Relaxed structures from a DFT study of Cu on Si's site in ZrSiO4 (I41/amd)

They can include metastable forms and reference structures, such as a clean host or a free molecule. Learned potentials proposed many of the starting structures, and made any amorphous part.

A periodic cell (CuO168Si41Zr42, charge -2, atomic moments summing to 1 μB), relaxed in r2SCAN:
252
Lattice="-13.2452 0 5.988 -6.6226 -13.2452 0 3.3113 3.3113 14.9701" pbc="T T T"
O -4.525 -8.277 0.311
Si -3.309 -4.967 0.749
O -6.45 -12.877 0.94
O -6.814 -10.295 0.931
O -9.904 -12.805 1.835
O -3.312 -6.188 1.82
O -3.308 -3.746 1.819
Cu -6.602 -11.565 2.248
Si -6.622 -4.972 2.239
Zr -3.291 -1.639 2.245
O -7.858 -8.282 2.684
O -5.409 -8.309 2.654
O -5.392 -1.653 2.67
O -1.213 -1.627 2.656
O -12.033 -11.583 3.326
O -7.84 -4.963 3.317
O -5.401 -4.964 3.313
O -7.914 -11.416 3.554
Si -6.623 -8.288 3.733
Zr -9.932 -4.971 3.738
Zr -3.31 -4.966 3.732
Si -6.611 -1.654 3.742
Zr -9.87 -11.576 3.797
O -9.982 -9.476 4.18
O -3.321 -7.053 4.171
O -9.935 -7.044 4.18
O -9.915 -2.879 4.151
O -3.3 -2.881 4.17
O -3.31 -0.445 4.178
O -13.248 -9.491 4.82
O -13.244 -7.055 4.818
O -6.617 -7.048 4.795
O -6.612 -2.877 4.81
O -6.619 -0.438 4.817
O -6.575 -9.462 4.852
O -0.049 -0.474 4.855
Zr -13.24 -11.587 5.234
Zr -6.629 -11.591 5.227
Si -9.946 -8.265 5.248
Zr -6.623 -4.969 5.232
Si -9.919 -1.666 5.232
Si -3.312 -1.662 5.244
Zr -13.241 -4.959 5.254
O -17.74 -11.542 5.627
O -15.325 -11.583 5.682
O -11.179 -11.585 5.7
O -11.147 -4.965 5.664
O -8.71 -4.962 5.664
O -4.53 -4.966 5.659
O -2.089 -4.968 5.661
O -8.732 -11.616 5.779
O -15.336 -8.284 6.31
O -11.16 -8.263 6.33
O -8.722 -8.278 6.317
O -4.518 -8.266 6.333
O -11.131 -1.703 6.299
O -8.698 -1.66 6.301
O -4.534 -1.662 6.315
O -2.105 -1.67 6.332
Si -16.563 -11.588 6.744
Zr -13.252 -8.28 6.742
Zr -6.621 -8.287 6.729
Si -9.93 -4.962 6.737
Si -3.31 -4.967 6.729
Zr -6.625 -1.652 6.737
Zr -13.229 -1.585 6.687
Si -9.975 -11.593 6.783
O -13.249 -10.367 7.171
O -6.637 -10.353 7.187
O -13.247 -6.195 7.168
O -6.627 -6.188 7.151
O -13.239 -3.755 7.155
O -6.623 -3.748 7.156
O -6.622 0.433 7.168
O -0.003 0.421 7.186
O -16.591 -10.375 7.824
O -9.975 -10.367 7.849
O -9.933 -6.184 7.809
O -3.305 -6.184 7.803
O -9.924 -3.749 7.815
O -3.316 -3.749 7.803
O -9.937 0.422 7.794
O -3.365 0.432 7.854
Si -13.258 -11.591 8.24
Si -6.63 -11.589 8.231
Zr -16.574 -8.294 8.233
Zr -9.938 -8.277 8.241
Zr -3.309 -8.276 8.243
Si -13.243 -4.962 8.228
Si -6.626 -4.97 8.224
Zr -3.316 -1.653 8.241
Zr -9.943 -1.643 8.232
O -14.473 -8.28 8.662
O -12.03 -8.276 8.668
O -7.849 -8.271 8.662
O -5.401 -8.273 8.664
O -7.842 -1.665 8.652
O -5.405 -1.66 8.662
O -1.224 -1.661 8.663
O -12.008 -1.649 8.674
O -14.465 -11.595 9.316
O -12.034 -11.587 9.315
O -14.464 -4.971 9.303
O -12.025 -4.975 9.306
O -7.842 -4.972 9.302
O -5.404 -4.972 9.29
O -1.228 1.651 9.311
O 1.219 1.661 9.298
O -18.577 -11.782 9.548
Si -13.254 -8.278 9.733
Si -6.626 -8.277 9.73
Zr -9.935 -4.964 9.727
Zr -3.309 -4.959 9.711
Si -6.629 -1.658 9.729
Si 0.001 -1.657 9.726
Si -13.244 -1.645 9.721
Zr -3.325 1.657 9.75
Zr -16.621 -11.604 9.783
O -3.314 -2.866 10.146
O -16.559 -9.489 10.167
O -9.931 -9.494 10.171
O -9.934 -7.057 10.159
O -3.305 -7.053 10.15
O -9.932 -2.892 10.166
O -9.883 -0.459 10.167
O -3.311 -0.433 10.169
O -13.246 -9.493 10.81
O -6.629 -9.501 10.796
O -13.251 -7.057 10.804
O -6.627 -7.055 10.799
O -13.248 -2.886 10.782
O -6.629 -2.879 10.797
O -6.623 -0.443 10.806
O -0.003 -0.439 10.799
Zr -13.258 -11.592 11.216
Si -16.556 -8.272 11.233
Si -9.931 -8.272 11.237
Si -3.309 -8.272 11.231
Zr -13.242 -4.962 11.219
Zr -6.623 -4.969 11.22
Si -9.923 -1.67 11.234
Si -3.31 -1.657 11.232
Zr -0.005 1.653 11.217
O -4.53 -4.927 11.611
O -2.084 -4.912 11.604
O 2.086 1.602 11.613
O -15.315 -11.592 11.685
O -11.154 -4.973 11.652
O -8.715 -4.973 11.651
O -4.535 1.655 11.66
O -2.097 1.651 11.658
O -17.765 -11.561 11.765
O -15.331 -8.272 12.303
O -11.153 -8.273 12.304
O -8.713 -8.273 12.309
O -4.546 -8.267 12.274
O -11.147 -1.656 12.303
O -8.709 -1.672 12.314
O -4.532 -1.658 12.299
O -2.087 -1.658 12.298
Zr -13.242 -8.279 12.726
Zr -6.613 -8.283 12.732
Si -9.934 -4.971 12.723
Si -3.303 -4.93 12.677
Zr -6.62 -1.657 12.725
Zr 0.003 -1.657 12.724
Zr -13.25 -1.646 12.716
Si -3.315 1.652 12.731
Si -9.899 1.661 12.766
O -6.635 -10.384 13.128
O -13.236 -6.187 13.145
O -6.621 -6.181 13.146
O -13.238 -3.746 13.138
O -6.637 -3.745 13.133
O -0.003 0.43 13.146
O -13.234 -10.368 13.153
O -6.614 0.432 13.152
O -3.282 -6.171 13.682
O -16.501 -10.364 13.837
O -9.934 -10.37 13.8
O -9.936 -6.19 13.797
O -9.936 -3.752 13.795
O -3.312 -3.724 13.761
O -9.893 0.432 13.829
O -3.31 0.432 13.801
Zr -9.928 -8.279 14.23
Zr -3.311 -8.278 14.235
Si -13.237 -4.964 14.211
Si -6.636 -4.957 14.214
Zr -9.932 -1.663 14.227
Zr -3.31 -1.666 14.234
Si -6.609 1.654 14.22
Si -0.002 1.654 14.215
O -14.46 -8.274 14.648
O -12.023 -8.279 14.647
O -5.44 -8.328 14.606
O -12.022 -1.66 14.647
O -7.84 -1.667 14.649
O -5.405 -1.658 14.643
O -1.216 -1.65 14.645
O -7.853 -8.282 14.667
O -14.46 -4.964 15.275
O -12.021 -4.964 15.289
O -7.858 -4.966 15.283
O -5.425 -4.915 15.281
O -7.824 1.654 15.295
O -5.39 1.654 15.293
O -1.221 1.664 15.289
O 1.214 1.655 15.282
Si -13.241 -8.278 15.722
Si -6.612 -8.279 15.728
Zr -9.929 -4.971 15.723
Zr -3.326 -5.029 15.662
Si -6.62 -1.663 15.72
Zr -9.925 1.648 15.72
Zr -3.302 1.656 15.725
O -9.937 -9.497 16.148
O -9.943 -7.059 16.145
O -9.934 -2.883 16.143
O -3.315 -2.867 16.134
O -9.932 -0.453 16.143
O -3.309 -0.428 16.149
O -16.559 -9.497 16.15
O -13.24 -9.502 16.787
O -13.242 -7.052 16.783
O -6.616 -7.043 16.776
O -13.238 -2.875 16.787
O -6.626 -2.875 16.797
O -6.615 -0.438 16.784
Si -9.931 -8.277 17.226
Zr -13.237 -4.965 17.206
Zr -6.612 -4.979 17.218
Si -9.932 -1.667 17.22
Zr -6.613 1.654 17.21
O -11.149 -4.962 17.641
O -8.715 -4.959 17.638
O -8.71 1.614 17.609
O -4.52 1.657 17.64
O -15.319 -8.277 18.263
O -11.161 -8.277 18.288
O -11.155 -1.665 18.286
O -8.711 -1.663 18.287
Zr -13.248 -8.272 18.722
Si -9.929 -4.962 18.715
Si -9.939 1.618 18.672
O -13.233 -6.171 19.116
O -13.241 -3.742 19.134
O -6.621 2.869 19.133
O -9.959 2.862 19.674
O -9.932 0.411 19.753
Si -13.241 -4.965 20.204
O -12.026 -1.661 20.633

A periodic cell (CuO168Si41Zr42, atomic moments summing to 2.8 μB), relaxed in r2SCAN:
252
Lattice="-13.2452 0 5.988 -6.6226 -13.2452 0 3.3113 3.3113 14.9701" pbc="T T T"
O -4.529 -8.261 0.317
Si -3.31 -4.967 0.748
O -6.626 -12.87 1.012
O -6.625 -10.305 1.008
O -9.926 -12.807 1.827
O -3.313 -6.186 1.821
O -3.308 -3.747 1.821
Cu -6.623 -11.585 2.245
Si -6.622 -4.943 2.248
Zr -3.307 -1.653 2.246
O -7.841 -8.286 2.663
O -5.405 -8.286 2.663
O -5.401 -1.649 2.671
O -1.218 -1.646 2.665
O -12.054 -11.588 3.32
O -7.841 -4.955 3.318
O -5.402 -4.953 3.318
O -7.904 -11.59 3.48
Si -6.623 -8.285 3.739
Zr -9.933 -4.968 3.741
Zr -3.311 -4.966 3.74
Si -6.62 -1.653 3.744
Zr -9.981 -11.589 3.762
O -9.95 -9.495 4.174
O -9.931 -7.058 4.167
O -3.316 -7.057 4.166
O -9.928 -2.878 4.164
O -3.306 -2.876 4.166
O -3.328 -0.438 4.173
O -13.25 -9.507 4.815
O -6.623 -9.489 4.83
O -13.245 -7.072 4.814
O -6.623 -7.056 4.805
O -6.621 -2.874 4.815
O -6.626 -0.436 4.818
O 0 -0.443 4.831
Zr -13.268 -11.594 5.245
Si -9.937 -8.275 5.243
Zr -13.245 -4.991 5.237
Zr -6.623 -4.967 5.237
Si -9.93 -1.66 5.237
Si -3.314 -1.659 5.242
Zr -6.623 -11.589 5.275
O -17.777 -11.589 5.649
O -15.347 -11.591 5.676
O -11.173 -11.589 5.676
O -8.729 -11.587 5.699
O -11.155 -4.972 5.664
O -8.716 -4.966 5.664
O -4.531 -4.965 5.661
O -2.092 -4.966 5.661
O -15.337 -8.286 6.312
O -11.156 -8.276 6.316
O -8.718 -8.277 6.316
O -4.528 -8.278 6.314
O -11.15 -1.673 6.306
O -8.713 -1.652 6.313
O -4.533 -1.66 6.315
O -2.095 -1.656 6.314
Si -16.576 -11.59 6.742
Zr -13.246 -8.291 6.739
Zr -6.623 -8.275 6.735
Si -9.935 -4.967 6.736
Si -3.312 -4.965 6.733
Zr -13.244 -1.703 6.72
Zr -6.623 -1.659 6.738
Si -9.955 -11.587 6.752
O -13.243 -10.376 7.165
O -6.622 -10.367 7.175
O -13.247 -6.208 7.162
O -6.625 -6.186 7.155
O -13.245 -3.777 7.162
O -6.626 -3.749 7.158
O -6.62 0.433 7.165
O 0.001 0.435 7.175
O -16.573 -10.371 7.816
O -9.951 -10.367 7.822
O -9.935 -6.186 7.81
O -3.311 -6.184 7.804
O -9.937 -3.748 7.809
O -3.313 -3.746 7.806
O -9.95 0.437 7.817
O -3.329 0.437 7.82
Si -13.228 -11.594 8.236
Zr -16.56 -8.28 8.233
Zr -9.934 -8.276 8.238
Zr -3.311 -8.277 8.23
Si -13.245 -4.992 8.236
Si -6.625 -4.969 8.23
Zr -9.937 -1.654 8.234
Zr -3.312 -1.653 8.235
Si 0.004 1.656 8.244
O -14.466 -8.286 8.66
O -12.026 -8.282 8.662
O -7.843 -8.276 8.658
O -5.403 -8.277 8.657
O -7.843 -1.655 8.657
O -5.404 -1.657 8.659
O -1.22 -1.656 8.656
O -12.027 -1.646 8.652
O -14.443 -11.591 9.31
O -12.013 -11.591 9.311
O -14.465 -4.981 9.306
O -12.026 -4.981 9.307
O -7.844 -4.968 9.303
O -5.405 -4.967 9.299
O -1.216 1.656 9.312
O 1.226 1.656 9.309
O -18.588 -11.589 9.469
Zr -9.926 -11.586 9.737
Si -13.246 -8.282 9.733
Si -6.622 -8.278 9.73
Zr -9.934 -4.967 9.729
Zr -3.312 -4.961 9.72
Si -6.624 -1.654 9.73
Si 0.001 -1.655 9.727
Si -13.245 -1.648 9.729
Zr -16.513 -11.589 9.752
O -3.313 -7.055 10.146
O -16.541 -9.495 10.161
O -9.93 -9.495 10.162
O -9.933 -7.057 10.157
O -9.939 -2.877 10.155
O -3.312 -2.868 10.151
O -9.918 -0.44 10.162
O -3.309 -0.431 10.157
O -13.242 -9.5 10.807
O -6.623 -9.498 10.802
O -13.246 -7.062 10.804
O -6.624 -7.057 10.801
O -13.245 -2.878 10.793
O -6.625 -2.874 10.802
O -6.62 -0.435 10.804
O 0.002 -0.436 10.801
Si -16.553 -8.274 11.229
Si -9.933 -8.274 11.231
Si -3.316 -8.277 11.214
Zr -13.245 -4.968 11.226
Zr -6.623 -4.966 11.222
Si -9.93 -1.66 11.23
Si -3.31 -1.651 11.226
Zr -6.603 1.655 11.233
Zr 0.006 1.655 11.229
O -8.715 -4.965 11.649
O -4.532 -4.943 11.636
O -2.091 -4.943 11.636
O 2.096 1.632 11.644
O -17.761 -11.592 11.689
O -15.316 -11.592 11.663
O -11.154 -4.967 11.651
O -4.52 1.661 11.656
O -2.084 1.661 11.655
O -15.335 -8.273 12.302
O -11.152 -8.275 12.303
O -8.715 -8.274 12.306
O -4.537 -8.277 12.284
O -11.149 -1.657 12.303
O -8.711 -1.661 12.303
O -4.529 -1.647 12.299
O -2.09 -1.648 12.298
Zr -13.244 -8.277 12.727
Zr -6.627 -8.277 12.725
Si -9.933 -4.967 12.722
Si -3.311 -4.942 12.706
Zr -13.245 -1.658 12.723
Zr -6.621 -1.656 12.724
Zr 0.002 -1.657 12.721
Si -9.91 1.653 12.74
Si -3.301 1.666 12.727
O -6.621 -10.373 13.147
O -13.243 -6.185 13.146
O -6.623 -6.183 13.145
O -13.243 -3.747 13.143
O -6.625 -3.745 13.144
O -0.002 0.434 13.147
O -13.234 -10.37 13.152
O -6.61 0.436 13.15
O -16.532 -10.372 13.806
O -9.929 -10.362 13.8
O -9.933 -6.185 13.796
O -3.313 -6.169 13.758
O -9.932 -3.749 13.796
O -3.31 -3.725 13.784
O -9.908 0.432 13.809
O -3.305 0.447 13.798
Zr -9.934 -8.272 14.225
Zr -3.318 -8.277 14.184
Si -13.244 -4.965 14.218
Si -6.626 -4.964 14.218
Zr -9.931 -1.661 14.224
Zr -3.309 -1.634 14.218
Si -6.614 1.656 14.223
Si 0 1.653 14.22
O -14.465 -8.277 14.645
O -12.027 -8.276 14.648
O -5.414 -8.278 14.63
O -12.023 -1.657 14.645
O -7.838 -1.66 14.646
O -5.399 -1.653 14.645
O -1.218 -1.651 14.645
O -7.846 -8.276 14.656
O -14.464 -4.964 15.287
O -12.025 -4.965 15.291
O -7.843 -4.971 15.293
O -5.406 -4.95 15.287
O 1.219 1.638 15.289
O -7.832 1.653 15.295
O -5.395 1.657 15.296
O -1.218 1.663 15.295
Si -13.248 -8.278 15.72
Si -6.617 -8.277 15.722
Zr -9.934 -4.968 15.717
Zr -3.312 -4.919 15.697
Si -6.618 -1.658 15.718
Zr -9.925 1.649 15.719
Zr -3.307 1.668 15.723
O -16.557 -9.5 16.138
O -9.947 -9.492 16.145
O -9.948 -7.056 16.145
O -9.932 -2.882 16.142
O -3.31 -2.846 16.142
O -9.931 -0.446 16.144
O -3.309 -0.416 16.143
O -13.248 -9.499 16.79
O -13.25 -7.057 16.79
O -6.614 -7.059 16.798
O -13.244 -2.874 16.788
O -6.618 -2.877 16.792
O -6.619 -0.438 16.79
Si -9.959 -8.274 17.217
Zr -13.245 -4.966 17.21
Zr -6.62 -4.97 17.215
Si -9.932 -1.664 17.215
Zr -6.617 1.654 17.214
O -11.153 -4.971 17.638
O -8.714 -4.974 17.639
O -8.71 1.631 17.63
O -4.528 1.659 17.642
O -15.342 -8.277 18.272
O -11.174 -8.278 18.293
O -11.152 -1.668 18.287
O -8.713 -1.669 18.288
Zr -13.257 -8.278 18.714
Si -9.934 -4.978 18.71
Si -9.929 1.631 18.701
O -13.248 -6.183 19.133
O -13.24 -3.746 19.132
O -6.625 2.871 19.135
O -9.931 0.413 19.776
O -9.932 2.859 19.751
Si -13.243 -4.964 20.206
O -12.024 -1.661 20.633

A periodic cell (CuO168Si41Zr42, charge -3), relaxed in r2SCAN with forces of up to 0.10 eV/Å left:
252
Lattice="-13.2452 0 5.988 -6.6226 -13.2452 0 3.3113 3.3113 14.9701" pbc="T T T"
O -4.51 -8.257 0.313
Si -3.309 -4.969 0.749
O -6.756 -12.948 0.9
O -6.667 -10.264 0.943
O -9.926 -12.824 1.806
O -3.304 -6.187 1.821
O -3.32 -3.751 1.822
Cu -6.469 -11.694 2.232
Si -6.621 -4.967 2.237
Zr -3.286 -1.638 2.24
O -7.854 -8.266 2.678
O -5.389 -8.281 2.679
O -5.394 -1.656 2.667
O -1.233 -1.679 2.675
O -12.049 -11.591 3.334
O -7.839 -4.959 3.315
O -5.404 -4.96 3.315
O -7.941 -11.563 3.538
Si -6.622 -8.279 3.729
Zr -9.93 -4.972 3.738
Zr -3.312 -4.965 3.734
Si -6.609 -1.657 3.742
Zr -9.839 -11.588 3.8
O -9.96 -9.473 4.181
O -9.935 -7.041 4.182
O -3.31 -7.035 4.184
O -9.92 -2.883 4.157
O -3.315 -2.893 4.179
O -3.329 -0.458 4.176
O -13.247 -9.494 4.817
O -13.236 -7.058 4.814
O -6.618 -7.04 4.797
O -6.61 -2.878 4.811
O 0.003 -0.469 4.838
O -6.621 -0.443 4.819
O -6.63 -9.448 4.852
Zr -13.24 -11.59 5.232
Zr -6.626 -11.578 5.168
Si -9.94 -8.264 5.249
Zr -6.62 -4.973 5.231
Si -9.92 -1.662 5.231
Si -3.315 -1.668 5.243
Zr -13.243 -4.967 5.252
O -17.747 -11.599 5.649
O -15.329 -11.59 5.681
O -11.187 -11.587 5.714
O -11.147 -4.967 5.663
O -8.71 -4.96 5.667
O -4.532 -4.967 5.668
O -2.086 -4.963 5.669
O -8.729 -11.586 5.796
O -15.321 -8.271 6.3
O -11.157 -8.266 6.327
O -8.726 -8.262 6.329
O -4.515 -8.269 6.331
O -11.131 -1.672 6.298
O -8.697 -1.662 6.299
O -4.533 -1.665 6.322
O -2.1 -1.666 6.322
Zr -13.249 -8.289 6.742
Zr -6.621 -8.291 6.724
Si -9.931 -4.958 6.738
Si -3.31 -4.966 6.733
Zr -6.625 -1.651 6.739
Zr -13.251 -1.602 6.659
Si -16.561 -11.588 6.757
Si -9.976 -11.585 6.786
O -13.245 -3.78 7.144
O -13.242 -10.368 7.174
O -6.632 -10.347 7.18
O -13.242 -6.211 7.171
O -6.63 -6.188 7.153
O -6.627 -3.747 7.158
O -6.62 0.43 7.175
O -0.008 0.416 7.179
O -16.538 -10.353 7.807
O -9.936 -6.179 7.811
O -3.306 -6.183 7.808
O -9.928 -3.744 7.813
O -3.315 -3.747 7.806
O -9.921 0.427 7.813
O -9.98 -10.361 7.858
O -3.358 0.435 7.856
Si -13.242 -11.591 8.244
Si -6.623 -11.588 8.214
Zr -16.572 -8.296 8.237
Zr -9.934 -8.275 8.243
Si -13.246 -4.975 8.226
Si -6.629 -4.97 8.223
Zr -9.952 -1.631 8.232
Zr -3.312 -1.648 8.237
Zr -3.308 -8.278 8.255
O -14.463 -8.272 8.66
O -12.022 -8.275 8.674
O -7.846 -8.269 8.665
O -5.399 -8.273 8.665
O -12.014 -1.653 8.655
O -7.844 -1.663 8.655
O -5.404 -1.659 8.664
O -1.222 -1.663 8.657
O -14.435 -11.589 9.33
O -12.013 -11.588 9.314
O -14.462 -4.975 9.305
O -12.026 -4.978 9.304
O -7.845 -4.969 9.301
O -5.406 -4.97 9.288
O -1.218 1.655 9.303
O 1.226 1.657 9.285
O -18.505 -11.523 9.586
Zr -9.933 -11.584 9.748
Si -13.25 -8.273 9.735
Si -6.622 -8.278 9.73
Zr -9.938 -4.96 9.726
Zr -3.31 -4.961 9.711
Si -6.629 -1.656 9.728
Si 0.001 -1.658 9.721
Si -13.244 -1.646 9.709
Zr -16.602 -11.58 9.812
O -3.312 -2.863 10.14
O -16.508 -9.467 10.177
O -9.926 -9.49 10.175
O -9.932 -7.052 10.161
O -3.309 -7.053 10.158
O -9.934 -2.891 10.169
O -9.904 -0.457 10.171
O -3.306 -0.431 10.168
O -13.239 -9.487 10.815
O -6.627 -9.501 10.796
O -13.247 -7.053 10.807
O -6.627 -7.054 10.796
O -13.236 -2.883 10.782
O -6.631 -2.877 10.797
O -6.618 -0.442 10.807
O 0 -0.44 10.791
Zr -13.247 -11.587 11.217
Si -16.544 -8.257 11.242
Si -9.928 -8.268 11.238
Si -3.308 -8.272 11.247
Zr -13.246 -4.954 11.22
Zr -6.623 -4.968 11.218
Si -9.925 -1.667 11.236
Si -3.308 -1.656 11.229
Zr 0.005 1.654 11.206
O -8.718 -4.968 11.649
O -4.535 -4.909 11.6
O -2.086 -4.91 11.598
O -15.293 -11.587 11.708
O -11.155 -4.972 11.652
O -4.526 1.657 11.657
O -2.088 1.655 11.655
O -17.757 -11.596 11.809
O -15.327 -8.255 12.319
O -11.151 -8.268 12.305
O -8.711 -8.269 12.309
O -4.55 -8.271 12.28
O -11.139 -1.663 12.315
O -8.705 -1.67 12.31
O -4.532 -1.655 12.292
O -2.084 -1.657 12.292
Zr -13.241 -8.275 12.731
Zr -6.608 -8.279 12.735
Si -9.935 -4.971 12.723
Si -3.31 -4.924 12.67
Zr -6.616 -1.654 12.724
Zr 0.002 -1.658 12.717
Zr -13.243 -1.635 12.706
Si -3.307 1.652 12.729
Si -9.883 1.655 12.783
O -6.623 -10.383 13.132
O -13.232 -6.183 13.146
O -6.636 -6.172 13.131
O -13.235 -3.742 13.14
O -6.634 -3.742 13.136
O -0.015 0.428 13.126
O -13.218 -10.363 13.156
O -6.601 0.433 13.154
O -3.31 -6.17 13.659
O -3.309 -3.713 13.745
O -16.486 -10.364 13.848
O -9.934 -10.368 13.793
O -9.938 -6.191 13.794
O -9.934 -3.754 13.795
O -9.86 0.427 13.848
O -3.31 0.431 13.795
Zr -9.926 -8.281 14.233
Si -13.236 -4.959 14.212
Si -6.636 -4.96 14.213
Zr -9.93 -1.664 14.23
Zr -3.306 -1.67 14.235
Si -0.012 1.643 14.206
Si -6.601 1.657 14.219
Zr -3.325 -8.278 14.292
O -12.023 -8.274 14.649
O -5.457 -8.26 14.601
O -12.02 -1.662 14.646
O -5.403 -1.657 14.641
O -1.212 -1.649 14.64
O -14.458 -8.269 14.652
O -7.862 -8.281 14.666
O -7.837 -1.67 14.65
O -14.459 -4.963 15.274
O -12.021 -4.963 15.29
O -7.86 -4.967 15.279
O -5.428 -4.936 15.28
O 1.195 1.596 15.272
O -7.814 1.657 15.293
O -5.385 1.654 15.294
O -1.235 1.657 15.274
Si -13.24 -8.276 15.725
Si -6.62 -8.277 15.731
Zr -3.313 -5.055 15.658
Zr -9.927 -4.979 15.722
Si -6.616 -1.667 15.72
Zr -9.92 1.647 15.72
Zr -3.298 1.658 15.723
O -9.947 -9.497 16.148
O -9.948 -7.062 16.148
O -9.932 -2.891 16.142
O -3.309 -2.852 16.126
O -9.934 -0.462 16.143
O -16.552 -9.497 16.162
O -3.311 -0.418 16.151
O -13.24 -9.502 16.785
O -13.24 -7.05 16.785
O -6.631 -7.047 16.783
O -13.239 -2.878 16.781
O -6.623 -2.88 16.795
O -6.609 -0.442 16.783
Si -9.939 -8.28 17.231
Zr -13.242 -4.969 17.208
Zr -6.601 -4.989 17.218
Si -9.932 -1.674 17.219
Zr -6.609 1.654 17.208
O -11.148 -4.966 17.641
O -8.712 -4.964 17.636
O -11.154 1.593 17.592
O -8.701 1.581 17.588
O -4.52 1.654 17.643
O -15.314 -8.267 18.27
O -11.176 -8.279 18.285
O -11.156 -1.679 18.282
O -8.708 -1.674 18.282
Zr -13.261 -8.28 18.734
Si -9.926 -4.967 18.713
Si -9.925 1.605 18.657
O -13.239 -6.175 19.125
O -13.237 -3.744 19.125
O -6.612 2.861 19.12
O -9.907 2.856 19.632
O -9.932 0.392 19.732
Si -13.234 -4.961 20.205
O -12.028 -1.666 20.629

A periodic cell (CuO64Si15Zr16, charge +1, net moment 4 μB), relaxed in HSE06 with forces of up to 0.19 eV/Å left:
96
Lattice="6.6226 -6.6226 5.988 6.6226 6.6226 5.988 -6.6226 -6.6226 5.988" pbc="T T T"
O -1.21 -1.619 2.653
O 1.211 -1.62 2.654
Si 0 -1.636 3.736
Zr 3.386 1.656 3.783
O 3.313 -2.867 4.167
O 3.314 -0.432 4.173
O 0 -2.859 4.81
O -0.001 -0.422 4.822
Zr 0.001 -4.967 5.243
Si 3.313 -1.654 5.242
O -4.544 -4.968 5.663
O -2.108 -4.966 5.675
O 2.109 -4.967 5.675
O 4.546 -4.969 5.663
O 2.118 1.656 5.718
O 4.552 1.655 5.676
O 2.1 -1.654 6.318
O 4.535 -1.653 6.312
Si -3.331 -4.967 6.748
Si 3.331 -4.967 6.748
Zr 0 -1.665 6.733
Zr 6.622 -1.583 6.702
Zr 6.623 4.89 6.702
Si 3.339 1.656 6.766
O 6.627 -6.208 6.971
O 6.619 -3.724 6.967
O 0 -6.18 7.14
O 0.001 -3.754 7.14
O 6.623 0.45 7.173
O 6.623 2.86 7.174
O -3.346 -6.178 7.831
O 3.348 -6.177 7.832
O -3.348 -3.757 7.831
O 3.347 -3.756 7.831
O 3.354 0.438 7.835
O 3.355 2.874 7.834
Zr -3.31 -8.28 8.236
Zr 3.311 -8.279 8.236
Si 0 -4.966 8.213
Cu 6.626 -4.96 8.237
Zr 3.311 -1.655 8.236
Si 6.623 1.655 8.26
O -1.217 -8.236 8.638
O 1.218 -8.235 8.639
O -1.218 -1.698 8.639
O 1.218 -1.698 8.639
O 5.412 -1.69 8.642
O 7.833 -1.692 8.641
O -1.205 -4.967 9.299
O 1.206 -4.967 9.299
O 5.41 1.655 9.333
O 7.836 1.656 9.333
O 5.381 -4.965 9.503
O 7.865 -4.972 9.505
Si 0 -8.25 9.707
Si 0 -1.682 9.708
Si 6.623 -1.675 9.724
Zr 3.322 1.656 9.74
Zr 9.924 1.655 9.741
Zr 3.236 -4.967 9.77
O 3.31 -9.489 10.154
O 3.31 -7.054 10.161
O 3.309 -2.879 10.161
O 9.936 -2.88 10.161
O 3.31 -0.444 10.154
O 9.935 -0.445 10.154
O 0.001 -9.472 10.754
O 0 -7.038 10.797
O 0.001 -2.896 10.798
O 6.622 -2.889 10.809
O 0 -0.462 10.757
O 6.623 -0.453 10.798
Zr 0.001 -11.587 11.124
Si 3.31 -8.277 11.231
Zr -0.001 -4.967 11.23
Si 3.31 -1.657 11.23
Si 9.936 -1.657 11.23
Zr 6.624 -4.967 11.337
O 2.071 -4.967 11.663
O 4.505 -4.967 11.705
O 2.088 -8.276 12.3
O 4.523 -8.277 12.307
O 2.088 -1.658 12.3
O 4.523 -1.657 12.306
O 8.723 -1.657 12.306
O 11.159 -1.657 12.299
Zr 6.623 -1.645 12.72
Si 3.285 -4.967 12.753
O 6.623 -6.192 13.168
O 6.623 -3.741 13.168
O 3.269 -6.185 13.822
O 3.269 -3.75 13.822
Zr 3.313 -8.277 14.225
Si 6.623 -4.966 14.225
O 5.397 -4.966 15.281
O 7.848 -4.966 15.281
